With DFT-r2SCAN, we obtain for LaErO₃ (space group Pnma) a formation energy of -3.83 eV per atom.
With DFT-r2SCAN, we obtain for OsPS(100) (space group P2₁/c) a surface energy of 1.03 J/m².
Calculations on La3V2N6 (space group I4/mmm) with DFT-r2SCAN yield a calculated band gap of 0.00 eV.
Calculations on RbTl(BF4)2 (space group R-3m) with DFT-r2SCAN yield a depth of the self-trapped hole's level of 3.71 eV and a hole self-trapping energy of 1.52 eV.
With r2SCAN (on a learned potential's structures, which DFT didn't relax again where its forces were small, with any size correction from that potential's own relaxations), we obtain for Lu₂Be₂SiO₇ (space group P-42₁m) (ion: Cu, by: interstitial, directions: 1) a migration barrier for interstitial Cu of 1.11 eV.
With DFT-r2SCAN, we obtain for TmTa₃S₆ (space group R32) (face: (0 0 1)) a flatness of the equilibrium shape of 1.15, an elongation of the equilibrium shape of 1, a sphericity of the equilibrium shape of 0.93 and a share of the equilibrium shape on {001} of 21 %.
With DFT-r2SCAN, we obtain for Heusler Ni₂TiGa(110) (spin polarization neglected) a work function of 4.35 eV.
Calculations on KPt2 (space group Fd-3m) with DFT-PBE yield a formation energy of -0.19 eV per atom.
With DFT-PBE, we obtain for Sc₂Ir(001) (space group I4/mmm) a surface energy of 0.97 J/m².
Calculations on Rb4SiO4 (space group P42/nmc) with DFT-HSE06 yield a calculated least direct gap of 4.73 eV.
Calculations on Rh/Ru(0001) at +1.5% strain, 170 °C, 100 Pa with VASP (RPBE) yield a lowest exchange energy with the second layer of 0.40 eV, a barrier of O + H of 1.26 eV, a barrier of OH + H of 0.92 eV and a log10 of the cleaning time in seconds of 1.63.
With our DFT code (r2SCAN, Freysoldt), we obtain for the Al–vacancy pair in polar HfO₂ (four-coordinated vacancy site, Δμ(O) = −2 eV) a depth of the first electron of 1.84 eV, a relaxation energy of the first electron of 1.13 eV and a binding energy of 0.721 eV.
With DFT-r2SCAN, we obtain for Tb₃Cu₄Si₄ (space group Immm) a volume of 16.8 Å³ per atom. When it is measured, the volume is 16.72 Å³/atom (diffraction).
With mBJ, we obtain for MgAs₂O₆ (space group P-31m) a calculated excess of the least direct gap over the band gap in mBJ of 0.09 eV.
Calculations on the Pt/GaAs(110) interface with an interlayer of H with DFT-PBEsol yield a work of separation of 3.00 J/m².
Calculations on cubic double perovskite strontium aluminum tantalate with DFT-r2SCAN (remark: without LO-TO splitting) yield a highest zone-center phonon of 868 cm⁻¹.
With rev-vdW-DF2, we obtain for 6R-tantalum disulfide a barrier to sliding of 2.51 meV/Å² and a barrier to sliding, at the harder gap if there are two of 3.32 meV/Å².
With DFT-r2SCAN, we obtain for ZrBe₂ (space group P6/mmm) a formation energy of -0.19 eV per atom.
With DFT-r2SCAN, we obtain for Ca3Pd13Sb2 (space group P4/mmm) a volume of 17.8 Å³ per atom.
With r2SCAN+rVV10, we obtain for Th₂HfTe₃S₃ (space group P-62m) a calculated band gap of 0.13 eV.
Calculations on Hg2BeF6 (space group C2/c) with r2SCAN+rVV10 yield a magnetic moment of 0.00 μB per atom.
With DFT-HSE06, we obtain for AcSBr (space group R-3m) a calculated least direct gap of 4.26 eV.
Calculations on the (100) surface of AcPtSb (space group F-43m) with DFT-r2SCAN yield an ionization energy of 3.59 eV.
Calculations on Rh₂Ga₉ (space group Pc) with DFT-r2SCAN yield a formation energy of -0.34 eV per atom.